DFT results

Q: What does PBE+D3(BJ) give for CsSnClI2 (Pmmm) (-1% uniaxial strain along [010])?
A: The calculated electronic band gap is 1.71 eV.

Task: estimate the PBE result for BaAu2ZrSe4 (Imm2).
Answer: calculated electronic band gap 0.00 eV

Q: What does WC give for RuH3 (R-3c)?
A: The calculated electronic band gap is 0.00 eV.

Task: estimate the HSE06 result for GeTiO4 (Cmmm).
Answer: calculated electronic band gap 2.76 eV

Q: What does r2SCAN+rVV10 give for TaMoS4 (P-3m1)?
A: The calculated electronic band gap is 0.00 eV.

Task: estimate the GW (G₀W₀@PBEsol) result for MoSTe (R3m) (+2.4% biaxial strain in the (0001) plane).
Answer: calculated electronic band gap 0.58 eV

Q: What does LDA give for ordered In0.5Ga0.25Al0.25Sb (Pmm2) (+1% uniaxial strain along [010]) (remark: doubtful: the gap is so narrow that the bands may be crossed or inverted)?
A: The calculated electronic band gap is 0.08 eV.

Task: estimate the r2SCANh result for LiHF2 (R-3m).
Answer: calculated electronic band gap 10.12 eV

Q: What does PBE give for In2BAs3 (P3m1) (+3% biaxial strain in the (0001) plane)?
A: The calculated electronic band gap is 0.00 eV.

Q: What does PBE+rVV10L give for HfMoTiN3 (Imm2)?
A: The calculated electronic band gap is 0.00 eV.

Task: estimate the r²SCAN result for NbW2Mo3 (Cmm2).
Answer: calculated electronic band gap 0.00 eV

Q: What does HSE06 give for a sheet of SnNBr?
A: The calculated electronic band gap is 2.28 eV.

Task: estimate the rev-vdW-DF2 result for Pb2BiTaO6 (Pmm2).
Answer: calculated electronic band gap 1.34 eV

Q: What does SCAN give for ordered Mg0.75Zn0.25O (C2/m) (C2/m order with 42% unlike pairs)?
A: The calculated electronic band gap is 3.96 eV.

Q: What does GW (G₀W₀@PBE) give for calcite-type InBO3 (R-3c)?
A: The calculated electronic band gap is 4.89 eV.
Measurements on InBO3 (R-3c) find a band gap of 5.4 eV (powder).

Q: What does PBE0 give for InBNP (P3m1)?
A: The calculated electronic band gap is 1.39 eV.

Task: estimate the PBEsol result for Na3PS4 (I-43m) (+1.5% uniaxial strain along [111]).
Answer: calculated electronic band gap 2.11 eV
Experimentally, unstrained Na3PS4 (P-421c) has a band gap of 4.05 eV (powder, UV-vis diffuse reflectance).

Task: estimate the revPBE result for ordered In0.75Al0.25P (R3m) (+2% biaxial strain in the (0001) plane, other dimensions held).
Answer: calculated electronic band gap 0.98 eV
As measured, In0.75Al0.25P (alloy, P63mc) has a band gap of 2.05 eV (nanostructure, 300 K, cathodoluminescence).

Task: estimate the HSEsol result for SnZr2SiO8 (Cmm2).
Answer: calculated electronic band gap 4.46 eV

Q: What does B3LYP give for rock-salt RbI (Fm-3m)?
A: The calculated electronic band gap is 5.27 eV.
In experiments on it, the band gap is 6.24 eV (from Wannier series limit, n=1 and 2 lines, optical exciton series).

Q: What does optB86b-vdW give for ScBN2 (P-3m1) (on the lattice of AlBN2)?
A: The calculated electronic band gap is 0.00 eV.

Q: What does GFN1-xTB (tight binding) give for TiMoS4 (P-6m2) (-1.5% uniaxial strain along [1-100]) (remark: doubtful: it relaxed to a cell whose proportions differ from the given one's by over 8%)?
A: The calculated electronic band gap is 0.09 eV.

Q: What does PBE0 give for Bi2PbHfO6 (Pmm2)?
A: The calculated electronic band gap is 2.51 eV.

Task: estimate the PBE+D3(BJ) result for Ti2CO2 (I4/mmm) (at 6 GPa).
Answer: calculated electronic band gap 0.00 eV

Task: estimate the GW (G₀W₀@PBE) result for WMoSe4 (P-6m2) (+4.5% biaxial strain in the (0001) plane, other dimensions held) (remark: doubtful: the result may have an error that comes from the set-up or the analysis).
Answer: calculated electronic band gap 0.60 eV
When Mo0.5W0.5Se2 (monolayer, P63/mmc) is measured, the optical gap is 1.57 eV (monolayer, 300 K, photoluminescence).

Task: estimate the PBE result for matlockite (PbFCl) (P4/nmm) (-2.25% biaxial strain in the (001) plane).
Answer: calculated electronic band gap 3.38 eV
In the lab, unstrained PbFCl (P4/nmm) shows a band gap of 5.2 eV (single crystal, reflection spectroscopy).

Task: estimate the PBE result for Fe2PtNi9 (P4/mmm) (+1% biaxial strain in the (001) plane).
Answer: calculated electronic band gap 0.00 eV

Q: What does PBE0@PBE give for beta-sodium gallate?
A: The calculated electronic band gap is 5.20 eV.

Q: What does WC give for K2PbF4 (I4/mmm)?
A: The calculated electronic band gap is 3.41 eV.

Task: estimate the revTPSS result for monoclinic HfO2 (P21/c) (+1% uniaxial strain along [010]).
Answer: calculated electronic band gap 4.03 eV
As measured, unstrained HfO2 (monoclinic, P21/c) has a band gap of 5.7 eV.

Task: estimate the PBEsol result for In4TeSeS2 (Pm).
Answer: calculated electronic band gap 0.42 eV

Task: estimate the LDA result for GeSi3C3Sn (P3m1) (-1.2% biaxial strain in the (11-20) plane).
Answer: calculated electronic band gap 0.00 eV